DFT results

## Cs2AgBiBr6 in Fm-3m
PET-OMat-S (machine-learned potential) results
bulk modulus: 21 GPa
observed: bulk modulus 27.3 GPa

## A15 Nb₃Ga in Pm3̄n
GGA-PBEsol results
density of states within about 0.2 eV of the Fermi level: 1.496 states/eV per atom

## monoclinic TiPt₃SSe₇ in Pm, at 1 GPa
r2SCAN+D3(BJ) results
volume: 21 Å³/atom

## orthorhombic TiTaMo in Imma, [100]–[001] shear strain: +3.6%
GGA-PBEsol results
mean distance to the nearest neighbour: 2.694 Å
shortest distance from Ti to its first shell of neighbours: 2.561 Å
longest distance from Ti to its first shell of neighbours: 2.660 Å

## luzonite-type In₀.₇₅Ga₀.₂₅As in P4̄3m
DFT-LDA results
formation energy: -0.2 eV/atom

## orthorhombic In₂GaN₂Sb in Imm2
GGA-PBEsol results
density of states within about 0.2 eV of the Fermi level: 0.164 states/eV per atom

## defect chalcopyrite cadmium thiogallate in I4̄, +3% [100] uniaxial strain, lateral dimensions fixed
GGA-PBEsol results
energy relative to the unstrained cell: 3.244 meV/atom
uniaxial stress, positive in tension: 1.678 GPa

## MgZn4O5 in P3m1
GGA-PBEsol results
theoretical band gap: 0.9 eV
observed: Mg0.2Zn0.8O (wurtzite, P63mc): band gap 3.58 eV (film, 300 K, UV-Vis transmittance and reflectance)

## trigonal vanadium disulfide in P3̄m1
PBE+D3(BJ) results
volume: 16 Å³/atom

## ScAu2 in I4/mmm
GGA-PBEsol results
density: 13.66 g/cm³
mean distance to the nearest neighbour: 2.848 Å
lattice constant a: 3.505 Å
lattice constant c: 8.687 Å
mean distance from the Sc site to its 10 nearest neighbours: 2.870 Å
observed: a = 3.508, c = 8.725 Å (MoSi2 type)

## cubic ZrMg in Pm3̄m
GGA-PBE results
density of states within about 0.2 eV of the Fermi level: 0.622 states/eV per atom
mean Fermi velocity: 3.004 10⁵ m/s

## trigonal MgSn₂Zn₃Se₆ in P31m
PET-OMat-S+D3(BJ) (machine-learned potential) results
lowest optical phonon at the zone centre (negative if imaginary): 12.26 cm⁻¹